DFT results

PBE+D3(BJ) run on Al4Te2SeS (P3m1) finished: lattice parameter a = 3.859 Å, c lattice constant = 16.48 Å, D_calc = 3.705 g cm⁻³, nearest-neighbor distance averaged over all atoms = 2.517 Å, min. Te–1NN distance = 2.622 Å, longest Te–X distance (X = first-shell neighbor) = 2.623 Å
PBE run on Pt5HgP (P4/mmm), +2.4% biaxial strain in the (001) plane finished: lattice parameter a = 4.065 Å, c lattice constant = 7.058 Å, D_calc = 17.18 g cm⁻³, nearest-neighbor distance averaged over all atoms = 2.586 Å, min. Pt–1NN distance = 2.470 Å, longest Pt–X distance (X = first-shell neighbor) = 2.941 Å
PBE run on B20 CoSi (P213), under biaxial strain of +1% in the (111) plane finished: lattice parameter a = 4.448 Å, D_calc = 6.568 g cm⁻³, nearest-neighbor distance averaged over all atoms = 2.324 Å, min. Si–1NN distance = 2.302 Å, longest Si–X distance (X = first-shell neighbor) = 2.773 Å, lattice strain Δd/d_0 of the (111) planes = -0.703 % [experiment: unstrained CoSi (B20, P213): a = 4.444 Å; unstrained CoSi (P213): density = 6.56 g/cm³ (300 K)]
PBE+U run on Rb3Ni2F7 (I4/mmm) finished: lattice parameter a = 4.139 Å, c lattice constant = 22.14 Å
PBE+D3(BJ) run on Mo3WS8 (Imm2) finished: lattice parameter a = 3.150 Å, length of lattice vector b = 24.16 Å, c lattice constant = 5.456 Å, D_calc = 5.823 g cm⁻³, nearest-neighbor distance averaged over all atoms = 2.400 Å, min. Mo–1NN distance = 2.399 Å
PBE run on ScNbC2 (R-3m), under biaxial strain of +1% in the (0001) plane finished: lattice parameter a = 3.234 Å, c lattice constant = 15.82 Å, D_calc = 5.625 g cm⁻³, nearest-neighbor distance averaged over all atoms = 2.265 Å, min. C–1NN distance = 2.244 Å, longest C–X distance (X = first-shell neighbor) = 2.330 Å
r2SCAN run on Si5CGe4 (R3m), -1% axial strain in the [0001] direction finished: lattice parameter a = 3.782 Å, c lattice constant = 45.90 Å, D_calc = 3.881 g cm⁻³, nearest-neighbor distance averaged over all atoms = 2.242 Å, min. C–1NN distance = 1.893 Å, longest C–X distance (X = first-shell neighbor) = 1.893 Å
PBE run on MnWF6 (R-3) finished: lattice parameter a = 5.650 Å, c lattice constant = 14.33 Å, D_calc = 4.437 g cm⁻³, nearest-neighbor distance averaged over all atoms = 2.004 Å, min. F–1NN distance = 1.987 Å, longest F–X distance (X = first-shell neighbor) = 2.120 Å
PBEsol run on Cs2HgSe2 (Pbam) finished: lattice parameter a = 8.205 Å, length of lattice vector b = 10.29 Å, c lattice constant = 4.727 Å, D_calc = 5.198 g cm⁻³, nearest-neighbor distance averaged over all atoms = 2.929 Å [experiment: a = 8.185, b = 10.33, c = 4.711 Å (100 K, diffraction, on the paper's own axes)]
r2SCAN run on cubic RbPbCl3 finished: lattice parameter a = 5.648 Å, D_calc = 3.678 g cm⁻³, nearest-neighbor distance averaged over all atoms = 3.058 Å, min. Cl–1NN distance = 2.824 Å, longest Cl–X distance (X = first-shell neighbor) = 2.824 Å
PBE run on TaPdGe (P4/nmm) finished: lattice parameter a = 3.900 Å, c lattice constant = 6.791 Å, D_calc = 11.57 g cm⁻³, nearest-neighbor distance averaged over all atoms = 2.639 Å
PBEsol run on gamma-Ge3N4 (Fd-3m) finished: lattice parameter a = 8.232 Å, D_calc = 6.523 g cm⁻³, nearest-neighbor distance averaged over all atoms = 1.925 Å [experiment: a = 8.213 Å (γ, spinel), density = 6.57 g/cm³ (γ, spinel)]
PBE run on rhombohedral BiFeO3 (R3c), +1.6% uniaxial strain along [0001] (remark: not the ground state) finished: lattice parameter a = 5.565 Å, c lattice constant = 14.07 Å, D_calc = 8.260 g cm⁻³, nearest-neighbor distance averaged over all atoms = 2.056 Å, min. O–1NN distance = 1.984 Å, longest O–X distance (X = first-shell neighbor) = 2.078 Å [experiment: unstrained BiFeO3 (rhombohedrally distorted perovskite, R3c): a = 5.578, c = 13.868 Å (hexagonal setting); unstrained BiFeO3 (perovskite, R3c): density = 8.331 g/cm³ (from unit-cell volume)]
r2SCAN run on Pb2SSe (P4/nmm) finished: lattice parameter a = 4.298 Å, c lattice constant = 12.18 Å, D_calc = 7.759 g cm⁻³, nearest-neighbor distance averaged over all atoms = 2.992 Å, min. Pb–1NN distance = 2.961 Å, longest Pb–X distance (X = first-shell neighbor) = 3.120 Å
PBEsol run on Ni8GeSi7 (Cm), under biaxial strain of -1% in the (001) plane finished: lattice parameter a = 11.01 Å, length of lattice vector b = 6.619 Å, c lattice constant = 5.201 Å, D_calc = 6.472 g cm⁻³, nearest-neighbor distance averaged over all atoms = 2.269 Å, min. Ni–1NN distance = 2.250 Å
PBEsol run on LiCo2S2O2 (Cm), under biaxial strain of +0.8% in the (001) plane finished: lattice parameter a = 10.37 Å, length of lattice vector b = 6.109 Å, c lattice constant = 6.322 Å, D_calc = 4.459 g cm⁻³, nearest-neighbor distance averaged over all atoms = 1.970 Å, min. S–1NN distance = 2.176 Å
r2SCAN run on Sr2HfNbO6 (P4/mmm), P = 9 GPa finished: lattice parameter a = 4.015 Å, c lattice constant = 8.044 Å, D_calc = 6.947 g cm⁻³, nearest-neighbor distance averaged over all atoms = 2.166 Å, min. O–1NN distance = 1.986 Å, longest O–X distance (X = first-shell neighbor) = 2.036 Å
PBE run on hexagonal BaVSe3 (P63/mmc), under biaxial strain of +2% in the (0001) plane finished: lattice parameter a = 7.152 Å, c lattice constant = 5.918 Å, D_calc = 5.386 g cm⁻³, nearest-neighbor distance averaged over all atoms = 2.732 Å, min. V–1NN distance = 2.521 Å, longest V–X distance (X = first-shell neighbor) = 2.521 Å [experiment: unstrained BaVSe3 (P63/mmc): a = 6.999, c = 5.862 Å (295 K)]
PBE+U run on Eu4PdZn12 (Im-3m) finished: lattice parameter a = 8.943 Å
PBEsol run on Ta2CS (R-3m) finished: lattice parameter a = 3.234 Å, c lattice constant = 17.85 Å, D_calc = 12.51 g cm⁻³, nearest-neighbor distance averaged over all atoms = 2.287 Å, min. C–1NN distance = 2.169 Å, longest C–X distance (X = first-shell neighbor) = 2.169 Å
r2SCAN run on Nb3VC3Si (P3m1) finished: lattice parameter a = 3.134 Å, c lattice constant = 22.53 Å, D_calc = 6.822 g cm⁻³, nearest-neighbor distance averaged over all atoms = 2.226 Å, min. C–1NN distance = 2.057 Å, longest C–X distance (X = first-shell neighbor) = 2.250 Å
PBE+U run on AuBiCr2O6 (R3) finished: lattice parameter a = 5.488 Å, c lattice constant = 13.97 Å
PBE+U run on Sr5V3Fe2O15 (P-3m1) finished: lattice parameter a = 5.564 Å, c lattice constant = 11.57 Å
PBEsol run on rhombohedral perovskite LaAlO3, +0.75% axial strain in the [11-20] direction finished: lattice parameter a = 5.343 Å, c lattice constant = 13.06 Å, D_calc = 6.559 g cm⁻³, nearest-neighbor distance averaged over all atoms = 2.012 Å, min. Al–1NN distance = 1.897 Å, longest Al–X distance (X = first-shell neighbor) = 1.905 Å [experiment: unstrained LaAlO3 (perovskite, R-3c): density = 6.532 g/cm³ (from unit-cell volume); unstrained LaAlO3 (pseudocubic perovskite, R-3c): a = 3.792 Å (single crystal, pseudocubic cell)]
PBEsol run on MgCd4Se5 (I-4m2) finished: lattice parameter a = 4.294 Å, c lattice constant = 30.16 Å, D_calc = 5.189 g cm⁻³, nearest-neighbor distance averaged over all atoms = 2.617 Å, min. Cd–1NN distance = 2.635 Å, longest Cd–X distance (X = first-shell neighbor) = 2.639 Å
LDA run on DyY (P-6m2), +0.8% axial strain in the [0001] direction finished: lattice parameter a = 3.473 Å, c lattice constant = 5.545 Å, D_calc = 7.209 g cm⁻³, nearest-neighbor distance averaged over all atoms = 3.421 Å, min. Dy–1NN distance = 3.421 Å, longest Dy–X distance (X = first-shell neighbor) = 3.473 Å
rev-vdW-DF2 run on CuCrNI (R3m), at 1 GPa (remark: not the ground state) finished: lattice parameter a = 3.416 Å, c lattice constant = 20.42 Å, D_calc = 6.192 g cm⁻³, nearest-neighbor distance averaged over all atoms = 2.121 Å, min. Cu–1NN distance = 1.910 Å, longest Cu–X distance (X = first-shell neighbor) = 1.910 Å
r2SCAN run on K2SeBr6 (Fm-3m) finished: lattice parameter a = 10.49 Å, D_calc = 3.660 g cm⁻³, nearest-neighbor distance averaged over all atoms = 2.830 Å, min. Br–1NN distance = 2.579 Å, longest Br–X distance (X = first-shell neighbor) = 2.579 Å [experiment: a = 10.38 Å (K2PtCl6 type (J1_1))]
PBEsol run on MnVSi2 (P21), -3.6% uniaxial strain along [010] finished: lattice parameter a = 4.621 Å, length of lattice vector b = 4.423 Å, c lattice constant = 4.626 Å, D_calc = 5.694 g cm⁻³, nearest-neighbor distance averaged over all atoms = 2.298 Å, min. Si–1NN distance = 2.231 Å
r2SCAN run on WTiO4 (Pmn21) finished: lattice parameter a = 2.856 Å, length of lattice vector b = 9.551 Å, c lattice constant = 4.778 Å, D_calc = 7.537 g cm⁻³, nearest-neighbor distance averaged over all atoms = 1.943 Å, min. Ti–1NN distance = 1.897 Å
LDA run on MgZnSe2 (P63mc), P = 4 GPa finished: lattice parameter a = 3.961 Å, c lattice constant = 13.05 Å, D_calc = 4.638 g cm⁻³, nearest-neighbor distance averaged over all atoms = 2.405 Å, min. Mg–1NN distance = 2.457 Å, longest Mg–X distance (X = first-shell neighbor) = 2.497 Å
rev-vdW-DF2 run on ScGe2SbTe5 (P3m1), under biaxial strain of -1.2% in the (0001) plane finished: lattice parameter a = 4.164 Å, c lattice constant = 17.23 Å, D_calc = 6.099 g cm⁻³, nearest-neighbor distance averaged over all atoms = 2.919 Å, min. Ge–1NN distance = 2.893 Å, longest Ge–X distance (X = first-shell neighbor) = 3.082 Å